First-principles data

vdW-DF3-opt2 run on Cs2CdSn3Se8 in P212121 finished: a-axis lattice constant = 7.950 Å, b-axis lattice constant = 12.535 Å, lattice parameter c = 18.524 Å [measured: a = 7.934, b = 12.734, c = 18.539 Å (293 K, diffraction, on the paper's own axes)]
r²SCAN0 run on K2Cd(CN)4 in Fd-3m finished: a-axis lattice constant = 12.855 Å [measured: a = 12.87 Å (H1_1 (spinel type), diffraction)]
SCAN run on yellow-phase CsPbI3 finished: a-axis lattice constant = 10.592 Å, b-axis lattice constant = 4.829 Å, lattice parameter c = 17.932 Å [measured: a = 10.45, b = 4.796, c = 17.76 Å (295 K, diffraction, on the paper's own axes)]
DFT-PBE run on A15 Mo3Ga finished: a-axis lattice constant = 4.966 Å [measured: a = 4.945 Å (300 K, diffraction)]
revPBE run on tetragonal TlInTe2 in I4/mcm finished: a-axis lattice constant = 8.914 Å, lattice parameter c = 7.421 Å [measured: a = 8.48, c = 7.189 Å (tetragonal TlSe-type (B37), powder, X-ray diffraction)]
DFT-HSE06 run on AlB2-type TiB2 in P6/mmm finished: a-axis lattice constant = 3.018 Å, lattice parameter c = 3.186 Å [measured: a = 3.026, c = 3.213 Å (AlB2 type (C32), X-ray diffraction)]
vdW-DF-cx run on CaTa4O11 in P6322 finished: a-axis lattice constant = 6.212 Å, lattice parameter c = 12.317 Å [measured: a = 6.213, c = 12.265 Å (diffraction)]
revTPSS run on defect chalcopyrite CdIn2Te4 in I-4 finished: a-axis lattice constant = 6.317 Å, lattice parameter c = 12.508 Å [measured: a = 6.205, c = 12.4 Å (thiogallate)]